Task: estimate the HSE06 result for tetragonal CuF4Li2 (space group P4_122).
Answer: calculated minimum direct energy gap 5.05 eV

Task: estimate the HSE06 result for monoclinic BiNa3Pm2Te6 (space group C2/m) (remark: 4f levels left out).
Answer: calculated minimum direct energy gap 2.53 eV

Task: estimate the r2SCAN result for monoclinic K3Cm(AsO4)2 (space group P2_1/m).
Answer: calculated minimum direct energy gap 4.12 eV

Task: estimate the HSE06 result for C12H28O4P2Se4 (space group P-1).
Answer: calculated minimum direct energy gap 3.34 eV and calculated SOC-corrected band gap 3.31 eV

Q: What does HSE06 give for Zn2PtO4 (space group P4322)?
A: The calculated minimum direct energy gap is 3.53 eV, the calculated SOC-corrected band gap is 3.49 eV and the calculated minimum direct band gap with spin-orbit coupling is 3.49 eV.

Q: What does HSE06 give for monoclinic AlBaCeS4 (space group P2_1/m)?
A: The calculated minimum direct energy gap is 2.87 eV.

Task: estimate the HSE06 result for monoclinic AcCeS4Tl2 (space group P2/m).
Answer: calculated minimum direct energy gap 2.81 eV

Q: What does HSE06 give for tetragonal Cl5CsEu2 (space group I4/mcm)?
A: The calculated minimum direct energy gap is 3.27 eV.

Q: What does HSE06 give for monoclinic MnO6Si2Zn (space group C2/c)?
A: The calculated minimum direct energy gap is 4.00 eV.

Q: What does HSE06 give for trigonal INaNiO6 (space group P312)?
A: The calculated minimum direct energy gap is 3.36 eV, the calculated SOC-corrected band gap is 3.19 eV and the calculated minimum direct band gap with spin-orbit coupling is 3.32 eV.

Task: estimate the HSE06 result for cubic Ca3Cr2O12Ti3 (space group Ia-3d).
Answer: calculated minimum direct energy gap 4.52 eV

Q: What does r²SCAN+U give for trigonal F9MnTl3V2 (space group P-3m1)?
A: The calculated minimum direct energy gap is 1.45 eV and the calculated SOC-corrected band gap is 1.25 eV.

Task: estimate the HSE06 result for rhombohedral AlSe (space group R3m).
Answer: calculated minimum direct energy gap 2.94 eV and calculated SOC-corrected band gap 1.84 eV

Task: estimate the HSE06 result for K2Cr2HAsO10 (space group P3221).
Answer: calculated minimum direct energy gap 4.39 eV and calculated SOC-corrected band gap 4.39 eV

Q: What does HSE06 give for orthorhombic Br6CeLa (space group Amm2)?
A: The calculated minimum direct energy gap is 4.03 eV.

Task: estimate the HSE06 result for orthorhombic In2Se2SrTe2 (space group Cccm).
Answer: calculated minimum direct energy gap 2.57 eV, calculated SOC-corrected band gap 2.06 eV and calculated minimum direct band gap with spin-orbit coupling 2.45 eV

Task: estimate the HSE06 result for tetragonal AcClO2Pb (space group I4mm).
Answer: calculated minimum direct energy gap 4.16 eV, calculated SOC-corrected band gap 3.47 eV and calculated minimum direct band gap with spin-orbit coupling 3.97 eV

Task: estimate the HSE06 result for monoclinic LiNaS3Th (space group P2_1/m).
Answer: calculated minimum direct energy gap 3.28 eV, calculated SOC-corrected band gap 3.27 eV and calculated minimum direct band gap with spin-orbit coupling 3.27 eV

Q: What does HSE06 give for triclinic KNa2O9P3 (space group P-1)?
A: The calculated minimum direct energy gap is 7.18 eV and the calculated SOC-corrected band gap is 7.16 eV.

Q: What does HSE06 give for C6H12MnN8O4 (space group P-1)?
A: The calculated minimum direct energy gap is 2.20 eV.

When S2Sr (C2/c) is measured, the band gap is 2.47 eV (nanostructure, diffuse reflectance).
Task: estimate the GW (G₀W₀@r²SCAN) result for tetragonal S2Sr (space group I4/mcm).
Answer: calculated minimum direct energy gap 3.72 eV, QP weight at the VBM 0.78, Z_CBM 0.80, calculated SOC-corrected band gap 3.13 eV and calculated minimum direct band gap with spin-orbit coupling 3.72 eV

Q: What does r²SCAN+rVV10 give for monoclinic Al2BiInSe6 (space group C2/c)?
A: The calculated minimum direct energy gap is 1.62 eV and the calculated SOC-corrected band gap is 1.19 eV.

Q: What does HSE06 give for rhombohedral AgF6Ta (space group R-3)?
A: The calculated minimum direct energy gap is 5.57 eV, the calculated SOC-corrected band gap is 5.26 eV and the calculated minimum direct band gap with spin-orbit coupling is 5.36 eV.

Q: What does HSE06 give for monoclinic Br3O2Rb4 (space group C2/c)?
A: The calculated minimum direct energy gap is 2.81 eV.

Task: estimate the r²SCAN+rVV10 result for monoclinic BrCl2I3In6 (space group C2/m).
Answer: calculated minimum direct energy gap 1.52 eV and calculated SOC-corrected band gap 1.05 eV

Task: estimate the HSE06 result for KUO3Br (space group Cmcm).
Answer: calculated minimum direct energy gap 3.63 eV, calculated SOC-corrected band gap 3.08 eV and calculated minimum direct band gap with spin-orbit coupling 3.09 eV

Q: What does HSE06 give for orthorhombic C3H8MnN2O6 (space group Pna2_1)?
A: The calculated minimum direct energy gap is 5.04 eV.

Q: What does HSE06 give for Rb2Ce3S6 (space group C2/m)?
A: The calculated minimum direct energy gap is 1.38 eV.

Q: What does r²SCAN+rVV10 give for C18H13F3INO2 (space group P-1)?
A: The calculated minimum direct energy gap is 2.73 eV and the calculated SOC-corrected band gap is 2.72 eV.

Task: estimate the HSE06 result for K8Cr4UO18(NO3)2 (space group P-1).
Answer: calculated minimum direct energy gap 4.24 eV, calculated SOC-corrected band gap 4.11 eV and calculated minimum direct band gap with spin-orbit coupling 4.14 eV

Q: What does r2SCAN give for orthorhombic HgS2Zn (space group Pna2_1)?
A: The calculated minimum direct energy gap is 1.07 eV and the calculated SOC-corrected band gap is 1.06 eV.

Q: What does r2SCAN give for tetragonal HfN2OTi (space group I4mm)?
A: The calculated minimum direct energy gap is 1.76 eV and the calculated SOC-corrected band gap is 1.38 eV.